DFT results

The (12-32) surface of Th3UN6 (space group R-3) was studied in r2SCAN meta-GGA, where its surface energy equals 1.33 J/m².

Within r2SCAN meta-GGA, the (3 1 1) face of cubic Y6In2N (space group Fm-3m) is found to have a work function of 3.24 eV.

Within an optimally tuned hybrid with spin-orbit coupling, tetragonal AgGaSnSe4 (space group I-4) is found to have a computed band gap of 1.99 eV. As measured, AgGaSnSe4 (tetragonal) has a band gap of 1.7 eV.

Within r2SCAN meta-GGA, tetragonal KMgBi (space group P4/nmm) is found to have a bulk modulus of 22 GPa.

YAgS2 (space group R3m) was studied in HSE06+D3, where its computed band gap equals 2.54 eV.

The (001) surface of MoNiB2 (space group Pnma) (no spin) was studied in r2SCAN meta-GGA, where its work function equals 4.95 eV.

Within r2SCAN meta-GGA, cubic RhSbSe (space group P2_13) is found to have a magnetic moment of 0.00 μB per atom.

tetragonal zircon BiVO4 (space group I4_1/amd) was studied in HSE06 hybrid DFT, where its computed band gap equals 3.74 eV.

triclinic Hf3SnO8 (space group P1) was studied in PBEsol, quasi-harmonic to first order, where its mean linear thermal expansion at 300 K by PBEsol equals 5.2 10⁻⁶/K, its mean linear thermal expansion from 300 to 1000 K by PBEsol equals 6.4 10⁻⁶/K, its mean Grüneisen parameter at 300 K by PBEsol equals 1.17, its thermal pressure coefficient at 300 K by PBEsol equals 3.19 MPa/K, its thermal expansion along a at 300 K by PBEsol equals 4.1 10⁻⁶/K and its thermal expansion along b at 300 K by PBEsol equals 1.3 10⁻⁶/K. Experiment gives Hf3SnO8 (alloy, Pbcn) a linear thermal expansion coefficient of 4 10⁻⁶/K (303 to 1073 K, approximate mean over 30 to 800 degC).

ErFeAl (space group Amm2) was studied in r2SCAN meta-GGA, where its density equals 7.73 g/cm³, its energy above competing phases equals 19 meV/atom and its states at Fermi level equals 0.57 per eV per atom.

Within r2SCAN meta-GGA, orthorhombic BaGe2O5 (space group Cmce) is found to have a density of 6.13 g/cm³, an energy above competing phases of 29 meV/atom and a cohesive energy of 5.24 eV/atom.

orthorhombic KHo2CuSe4 (space group Cmcm) was studied in Boltzmann equation in r2SCAN, where its share of the lattice thermal conductivity that is tunnelling between modes in r2SCAN at 300 K equals 7.09 %, its ratio of the best direction's lattice thermal conductivity to the worst's at 300 K by the Boltzmann equation in r2SCAN equals 1.90, its lattice thermal conductivity in its worst direction at 300 K by the Boltzmann equation in r2SCAN equals 1.51 W/(m K), its mean width of the phonons, as a share of their frequency, in r2SCAN at 300 K equals 2.3 % and its mean lattice thermal conductivity at 300 K by the Boltzmann equation in r2SCAN equals 1.99 W/(m K).

monoclinic Ti2VO4 (space group C2/c) was studied in r2SCANh, where its magnetic moment equals 0.00 μB per atom.

Within HSE06 hybrid DFT, orthorhombic BaCaMgP2 (space group Cmc2_1) is found to have a formation energy of -1.12 eV per atom.

trigonal K2AgIrCl6 (space group P-3m1) was studied in r2SCAN+rVV10, where its shear modulus equals 5 GPa and its Young's modulus equals 13 GPa.

cubic Ga8SbAs7 (space group F-43m) (temperature: 300, mass of: Sb, mass: 74.9) was studied in Boltzmann equation in r2SCAN, with Sb's mass set to 74.9, where its mean lattice thermal conductivity at 300 K by the Boltzmann equation in r2SCAN, with one element's mass changed equals 29.80 W/(m K), its lattice thermal conductivity in its best direction at 300 K by the Boltzmann equation in r2SCAN, with one element's mass changed equals 29.80 W/(m K), its lattice thermal conductivity in its worst direction at 300 K by the Boltzmann equation in r2SCAN, with one element's mass changed equals 29.80 W/(m K), its ratio of the best direction's lattice thermal conductivity to the worst's at 300 K by the Boltzmann equation in r2SCAN, with one element's mass changed equals 1.00, its mean lattice thermal conductivity with one isotope of each element at 300 K by the Boltzmann equation in r2SCAN, with one element's mass changed equals 30.47 W/(m K) and its mean width of the phonons, as a share of their frequency, at 300 K by the Boltzmann equation in r2SCAN, with one element's mass changed equals 0.49 %.